Cr2Ru3Rh3Zn4 (Pmmm, orthorhombic), 2 + 2 superlattice
functional: r2SCAN meta-GGA
magnetic moment: 0.36 μB/atom

Zn2VSe2S2 (C2, monoclinic), 1 + 1 superlattice
functional: r2SCAN meta-GGA
magnetic moment: 0.14 μB/atom

TiVMo2Se4Te4 (P3m1), 2 + 2 superlattice
functional: r2SCAN+rVV10
magnetic moment: 0.09 μB/atom

Fe3CoAl4 (P4/mmm, tetragonal)
functional: TM
magnetic moment: 0.22 μB/atom

NpAlGa (P6/mmm, hexagonal), 1 + 1 superlattice
functional: r2SCAN-L
magnetic moment: 1.23 μB/atom

CoNi3S4 (P-43m, cubic)
functional: DFT (PBEsol)
magnetic moment: 0.17 μB/atom

NbCrB3 (Amm2, orthorhombic), 1 + 1 superlattice
functional: DFT (PBEsol)
magnetic moment: 0.12 μB/atom

VSnO4 (Cmmm, orthorhombic), 1 + 1 superlattice
functional: AM05
magnetic moment: 0.17 μB/atom

USbTe (P4/nmm, tetragonal)
functional: AM05
magnetic moment: 0.82 μB/atom
lab value: saturation moment per atom = 0.6433 μB (2 K, vibrating-sample magnetometry)

manganese selenide (MnSe) (P6_3/mmc, hexagonal)
functional: HSE06 hybrid DFT
remark: not the ground state
magnetic moment: 2.46 μB/atom

CeSeBr (P4/nmm, tetragonal)
functional: BEEF-vdW
magnetic moment: 0.33 μB/atom

HfTiFe4Al2 (P4/mmm, tetragonal), 1 + 1 superlattice
functional: DFT (PBEsol)
magnetic moment: 0.23 μB/atom

PrCuO3 (R-3c, rhombohedral)
functional: MS-PBEl
magnetic moment: 0.38 μB/atom

UAsS (P4/nmm)
functional: DFT (PBEsol)
magnetic moment: 0.73 μB/atom
lab value: saturation moment per atom = 0.39 μB (4.2 K, spontaneous moment from easy-axis magnetisation)

Nd2O3 (P-3m1)
functional: WC
magnetic moment: 1.20 μB/atom

FeCoPt2Ni2 (P-6m2, hexagonal), 2 + 2 superlattice
functional: r2SCAN meta-GGA
magnetic moment: 1.26 μB/atom

TbYCuInC (Pmm2, orthorhombic), 2 + 2 superlattice
functional: HSE06 hybrid DFT
magnetic moment: 1.26 μB/atom

MnCo3Al2Ga2 (P4mm, tetragonal), 2 + 2 superlattice
functional: DFT (PBEsol)
remark: doubtful: a reported test of magnetic order or of stability may not show what is said of it
magnetic moment: 0.28 μB/atom

Hf8VMo (P2_1/m, monoclinic), 2 + 2 superlattice
functional: DFT (PBEsol)
magnetic moment: 0.15 μB/atom

MnSeTe, isolated sheet, two layers, parallel, Se over Mn
functional: HSE06 hybrid DFT
magnetic moment: 1.05 μB/atom

MoCo2Ga (I4/mmm, tetragonal)
functional: DFT (PBEsol)
magnetic moment: 0.11 μB/atom

MoBO4 (I-4, tetragonal)
functional: DFT (PBEsol)
magnetic moment: 0.17 μB/atom

kagome iron germanide
functional: DFT (PBEsol)
magnetic moment: 0.64 μB/atom
lab value: FeGe (cubic B20, P213): saturation moment per atom = 0.5 μB

MnFe2Si (P4/mmm)
functional: WC
magnetic moment: 1.35 μB/atom
lab value: MnFe2Si (Fm-3m): saturation moment per atom = 0.65 μB (magnetization)